Simulation summary

* rhombohedral Y₂CI₂ (R3̄m), 2D sheet, 1 layer: rSCAN computed minimum direct energy gap 1.163 eV
* tetragonal K₂OsO₂Cl₄ (I4/mmm): HISS computed minimum direct energy gap 4.279 eV
* AgBSe₂, thin (110)-oriented layer, about 8 Å thick (on the ordered crystal's own axes), with Te for the outermost Se: DFT-LDA computed minimum direct energy gap 1.316 eV
* monoclinic InGa₄P₄As (Cm), (010) surface plane, 7.9 Å film: SCAN+rVV10 computed minimum direct energy gap 1.653 eV
* K2SCl4Br2 (I4/m), (101) surface, 22.7 Å film: GGA-PBEsol computed minimum direct energy gap 1.786 eV
* orthorhombic lead sesquioxide (Pnma), (001) surface plane, 8.8 Å film: HISS computed minimum direct energy gap 2.255 eV
* monoclinic WMo₂SSe₅ (Cm), 2D sheet, 2 layers: HSE06+D3 computed minimum direct energy gap 1.855 eV
* hexagonal BaSrO₂ (P6̄m2), (112̄0) surface plane, 5.5 Å film: GGA-PBEsol computed minimum direct energy gap 0.913 eV
* rhombohedral TaVMo₂O₁₁ (R3m), 2D sheet, 1 layer: HSE03 computed minimum direct energy gap 2.386 eV
* rhombohedral KIrSe₂ (R3̄m): TASK computed minimum direct energy gap 1.832 eV
* orthorhombic cesium iodate (Pmn2₁), (110) surface plane, 15.0 Å film: HSE12s computed minimum direct energy gap 4.801 eV [expt.: bulk CsIO3 (R3m): band gap = 4.2 eV (powder)]
* tetragonal Hg₅S₂Se₂Te (I4̄m2), (100) surface plane, 6.5 Å film: r²SCAN computed minimum direct energy gap 0.753 eV
* monoclinic KGeF₂Cl (P2₁/m), (010) surface plane, 11.7 Å film: r2SCAN+D3(BJ) computed minimum direct energy gap 3.998 eV
* orthorhombic ZrSnS₄ (Pmc2₁), 2D sheet, 2 layers: HSE06+D3 computed minimum direct energy gap 1.814 eV
* Pb3Sn2Se2Te3 (R3m): vdW-DF-cx computed minimum direct energy gap 0.257 eV
* Sr4CaS5 (I4/mmm), (100) surface, 6.3 Å film: mBEEF computed minimum direct energy gap 1.738 eV
* Zr2Sn3S7Se3 (Cm), sheet, 2 layers: TM computed minimum direct energy gap 1.205 eV
* As2S2Se (P21/c), sheet, 1 layer: HSE06+D3 computed minimum direct energy gap 2.999 eV, hole effective mass (harmonic mean over directions) 1.220 m0
* cubic potassium hexafluoroantimonate(V) (Fm3̄m), (001) surface plane, 13.6 Å film: PBEsol+D3(BJ) computed minimum direct energy gap 4.743 eV
* cubic strontium hexafluorogermanate (Fm3̄m), (110) surface plane, 5.9 Å film: HSE computed minimum direct energy gap 7.555 eV
* orthorhombic silver aluminium sulfide (Pna2₁), (100) surface plane, 13.2 Å film: GGA-PBEsol computed minimum direct energy gap 1.697 eV [expt.: bulk AgAlS2 (I-42d): band gap = 3.13 eV (single crystal, room-temperature gap)]
* rhombohedral ZnAlPS (R3m), (112̄0) surface plane, 17.2 Å film: mTASK computed minimum direct energy gap 3.386 eV
* monoclinic Ga₄BNP₄ (Cm), (010) surface plane, 3.6 Å film: HSE03 computed minimum direct energy gap 2.442 eV
* trigonal scandium sesquisulfide (P3̄m1), 2D sheet, 1 layer: HSE06+D3 computed minimum direct energy gap 3.534 eV, hole effective mass (harmonic mean over directions) 0.354 m0 [expt.: bulk Sc2S3 (Fddd): band gap = 2.8 eV]